formula	symmetry	case	measured	method	remark	result
trigonal InScMn₂O₆ (indium scandium manganese oxide)	P3̄m1, no. 164	(0001) biaxial strain, ε = -3.6%	-	DFT-PBEsol	-	strain perpendicular to the (0001) plane 3.433 %
zinc-blende AlP	F-43m	-	-	DFT-PBE	-	effective mass of electrons 0.33 m_e
NaCl-type CdS	-	-	CdS (F-43m): volume = 24.81 Å³/atom (diffraction)	r²SCAN+rVV10	-	atomic volume 20.1 A^3/atom
monoclinic In₂GaAlS₆ (indium gallium aluminum sulfide)	Cm, no. 8	-	-	HSE06@PBE	-	calculated VBM–CBM gap 2.03 eV
tetragonal Ba₂AlNbO₆ (barium aluminum niobium oxide)	P4/mmm, no. 123	-	-	DFT-PBEsol	doubtful: it includes the strain energy of another functional's geometry	heat of formation -2.98 eV atom⁻¹
orthorhombic Ge1 Sb2 Se1 Te3	Imm2, no. 44	-	-	DFT (LDA)	-	heat of formation -0.05 eV atom⁻¹
monoclinic PbSi₃ (lead silicide)	C2/m, no. 12	cell parameters taken from SnSi₃	-	SCAN	-	calculated VBM–CBM gap 0.00 eV
monoclinic ScAlO₃ (scandium aluminum oxide)	Cm, no. 8	(100) biaxial strain, ε = +1.5%	unstrained ScAlO3 (perovskite, Pnma): density = 4.28 g/cm³	DFT-PBEsol	-	lattice parameter along the a axis 12.30 Å; b 3.156 Å; unit-cell parameter c 6.002 Å; ρ_calc 3.542 g/cm3; average nearest-neighbor distance 1.871 Å; shortest Al–X distance (X in the first shell) 1.820 Å
PdNi5Al6	C2/m	-	-	DFT (LDA)	doubtful: it includes the strain energy of another functional's geometry	heat of formation -0.71 eV atom⁻¹
wurtzite SiC	-	uniaxial [0001] strain of -0.5%	unstrained SiC (P63mc): volume = 10.34 Å³/atom (diffraction)	Tersoff (force field)	-	atomic volume 10.0 A^3/atom
rhombohedral AgMnO₂ (silver manganese oxide)	R3̄m, no. 166	-	-	DFT-PBE	-	near-Fermi-level density of states (DOS, window half-width ≈ 0.2 eV) 0.505 states/eV per atom; mean Fermi speed 2.801 10⁵ m/s; spin polarization near E_F -48.79 %; maximum atom-resolved spin moment 2.471 μB
tetragonal Br1 Cs2 Ge1 I5	I4mm, no. 107	-	-	DFT-PBEsol	-	heat of formation -1.08 eV atom⁻¹
trigonal Mo3 S4 Se4 W1	P3m1, no. 156	uniaxial [112̄0] strain of -1.5%	-	PET-MAD-S 1.6+D3(BJ) (machine-learned potential)	-	E_strained − E_unstrained 2.726 meV/atom; uniaxial stress σ (positive in tension) -3.016 GPa
hcp Co	P6₃/mmc, no. 194	-	transverse speed of sound = 3000 m/s, Debye temperature = 445 K (low-temperature value)	DFT (LDA)	-	polycrystalline transverse sound velocity 3.626 km s⁻¹; Debye temperature from elastic wave velocities 557.2 K
hexagonal In₂GaAlO₆ (indium gallium aluminum oxide)	P6̄m2, no. 187	-	-	DFT-PBEsol	doubtful	directional harmonic mean hole mass ⟨1/m_h*⟩⁻¹ 1.808 m_e
cubic Ca1 K1 Nb1 O6 Zr1	F4̄3m, no. 216	-	-	DFT-PBEsol	-	calculated VBM–CBM gap 2.37 eV
hexagonal NaScF₄ (sodium scandium fluoride)	P6̄, no. 174	(112̄0) biaxial strain, ε = +1%	-	DFT-PBEsol	doubtful	directional harmonic mean hole mass ⟨1/m_h*⟩⁻¹ 5.817 m_e
trigonal RbAgI₂ (rubidium silver iodide)	P3̄m1, no. 164	at 4 gigapascals	-	PET-MAD-S 1.6 (machine-learned potential)	-	softest optical mode frequency at q = 0 (negative if unstable) 70.01 cm⁻¹
trigonal Al1 As1 P1 Sb1	P3m1, no. 156	-	-	PBE+D3	-	atomic volume 27.2 A^3/atom
rhombohedral Ge1 Si4	R3m, no. 160	-	-	RPBE	-	directional harmonic mean hole mass ⟨1/m_h*⟩⁻¹ 0.195 m_e
Cs2PbCuBr6	Fm-3m	-	-	PET-OMat-S (machine-learned potential)	-	softest optical mode frequency at q = 0 (negative if unstable) 22.34 cm⁻¹
hexagonal Li-Sn compound Li₉Sn₄	P6₃/mmc, no. 194	-	-	DFT-PBE	-	atomic volume 19.2 A^3/atom
orthorhombic C2 Hf1 N3 Nb2 Zr2	Imm2, no. 44	-	-	DFT-PBE	-	near-Fermi-level density of states (DOS, window half-width ≈ 0.2 eV) 0.312 states/eV per atom
trigonal GaAlN₂ (gallium aluminum nitride)	P3m1, no. 156	at 0.5 gigapascals	-	DFT-PBE	-	atomic volume 11.2 A^3/atom